## trigonal ZrNb2Si2C5 [P3m1]
r2SCAN meta-GGA results
formation energy: -0.10 eV per atom

## orthorhombic K2PdF3Cl [Amm2]
r2SCAN meta-GGA results
remark: doubtful
electron effective mass: 1.69 electron masses

## monoclinic Sr5Se3STe [Cm]
PET-MAD-S 1.6 (machine-learned potential) results
formation energy: -2.33 eV per atom

## orthorhombic Mg4Bi2AsPO12 [Amm2]
r2SCAN meta-GGA results
density: 5.324 g/cm³
mean distance to the nearest neighbour: 1.823 Å
lattice constant a: 5.343 Å
lattice constant b: 7.854 Å
lattice constant c: 12.09 Å
mean distance from P to its 4 nearest neighbours: 1.544 Å

## orthorhombic Au3Cu5 [Cmmm], pressurized to 6 GPa
r2SCAN+SOC results
density of states within about 0.2 eV of the Fermi level: 0.276 states/eV per atom

## CdHg3Se4 [Pm-3m]
vdW-DF-cx results
volume: 23.6 Å³ per atom

## rhombohedral Ba4MgSe5 [R-3m]
HSE06 hybrid DFT results
density: 4.888 g/cm³
mean distance to the nearest neighbour: 3.178 Å
lattice constant a: 4.531 Å
lattice constant c: 55.51 Å
mean distance from the Ba site to its 6 nearest neighbours: 3.275 Å

## orthorhombic LiMgAuSe2 [Pccm]
DFT (PBEsol) results
formation energy: -0.84 eV per atom

## monoclinic Zn3Hg3Se2S4 [Cm]
DFT (PBEsol) results
bulk modulus: 64 GPa

## Ta2AlC MAX phase [P63/mmc], +2.4% biaxial strain in the (10-10) plane
r2SCAN meta-GGA results
lowest optical phonon at the zone centre (negative if imaginary): 59.88 cm⁻¹

## Ag2LuGaSe2Te2 [C2]
PET-MAD-S 1.6 (machine-learned potential) results
bulk modulus: 45 GPa

## InGa4N2As3 [R3m]
DFT (PBEsol) results
formation energy: 0.00 eV per atom

## cubic W2ZnS4 [Fd-3m]
r2SCAN meta-GGA results
formation energy: -0.43 eV per atom

## orthorhombic Ca2MgO3 [Immm], pressurized to 1.5 GPa
r2SCAN meta-GGA results
static dielectric constant: 73.7

## orthorhombic AuGaSTe [I2_12_12_1], in the AgGaSTe lattice
r2SCAN meta-GGA results
lowest optical phonon at the zone centre (negative if imaginary): -49.08 cm⁻¹

## chalcopyrite ZnSnAs2 [I-42d], -2.4% [001] uniaxial strain, lateral dimensions fixed
TASK results
calculated band gap: 0.86 eV
measured: unstrained ZnSnAs2 (I-42d): band gap = 0.7 eV (polycrystal, thermal gap from Arrhenius slope of high-temperature conductivity)

## RbYTe2 [R-3m]
DFT (PBEsol) results
formation energy: -1.39 eV per atom

## TaNbCN [P63mc]
MACE-MPA-0 (machine-learned potential) results
volume: 11.0 Å³ per atom

## tetragonal W2Co6Al3Cu [I4mm]
HSE06 hybrid DFT results
density of states within about 0.4 eV of the Fermi level: 0.347 states/eV per atom

## Ca2PdNiZn [Imm2], -1.5% biaxial strain in the (001) plane
r2SCAN meta-GGA results
remark: without LO-TO splitting
highest zone-center phonon: 219 cm⁻¹

## tetragonal ScZrRuCo [P4mm]
DFT (PBEsol) results
density of states within about 0.2 eV of the Fermi level: 0.416 states/eV per atom
mean Fermi velocity: 3.457 10⁵ m/s
shear modulus (Hill average): 70.83 GPa
Young's modulus (Hill average): 185.0 GPa
elastic constant C11: 295.3 GPa
elastic constant C12: 102.3 GPa

## tetragonal CuPt [P4/nmm]
DFT (PBEsol) results
density of states within about 0.2 eV of the Fermi level: 0.824 states/eV per atom
mean Fermi velocity: 4.242 10⁵ m/s

## AgP3O6 [P2/m]
DFT (PBEsol) results
remark: without LO-TO splitting
highest zone-center phonon: 850 cm⁻¹

## orthorhombic LaTiNi2 [Amm2]
DFT (PBEsol) results
bulk modulus: 77 GPa